## InGaP2 (Pmn21)
HSE06@PBE results
theoretical electronic band gap: 1.84 eV
observed: InGaP2 (phase not stated): band gap 1.8 eV

## cubic NaAsF6 (Fm-3m)
HSE06 results
theoretical electronic band gap: 7.58 eV

## antifluorite Mg2Sn (Fm-3m), (111) surface, 15.6 Å film
GGA-PBE results
theoretical electronic band gap: 0.20 eV
observed: bulk Mg2Sn (antifluorite, Fm-3m): band gap 0.21 eV (298 K)

## rhombohedral GaAlO3 (R-3), (0001)-oriented surface, slab thickness = 8.8 Å
HSE06@PBE results
theoretical electronic band gap: 5.52 eV
observed: GaAlO3 (alloy, R-3c): band gap 6.45 eV (film, XPS energy-loss onset)

## monoclinic ordered Ga0.25Al0.75N (Pm)
GGA-PBEsol results
theoretical electronic band gap: 3.47 eV
observed: Ga0.25Al0.75N (alloy, wurtzite, P63mc): band gap 5.25 eV (film, 300 K, deep-UV photoluminescence)

## CuPt-ordered InSb0.5As0.5 (R3m), (11-20)-oriented surface, slab thickness = 4.4 Å
HSE06 results
theoretical electronic band gap: 1.94 eV
observed: InSb0.5As0.5 (alloy, zinc blende, F-43m): band gap 0.11 eV (film, 5 K, magneto-infrared transmission)

## tetragonal Sc2GaN3 (I4/mmm), (001)-oriented surface, slab thickness = 13.2 Å
GGA-PBEsol results
theoretical electronic band gap: 0.20 eV

## SnSb2Te4 (R-3m)
r²SCAN results
theoretical electronic band gap: 0.23 eV

## rhombohedral ordered Ga0.25Al0.75As (R3m)
PBE+D3 results
theoretical electronic band gap: 1.45 eV
observed: Ga0.25Al0.75As (alloy, F-43m): band gap 2.0 eV (300 K, indirect, Schottky barrier photoresponse)

## NaBiSe2 (R3m), (11-20) surface, 4.9 Å film
HSE06@PBE results
theoretical electronic band gap: 2.08 eV

## MgBrI (P3m1)
HSE06@PBE results
theoretical electronic band gap: 4.18 eV

## rhombohedral Bi2Te2Se (R-3m), 2D form, 3-layer stack
HSE06@PBE results
theoretical electronic band gap: 0.61 eV
observed: bulk Bi2Te2Se (kawazulite, rhombohedral tetradymite-type, R-3m): band gap 0.3 eV (single crystal, 295 K, infrared reflectance with Kramers-Kronig analysis)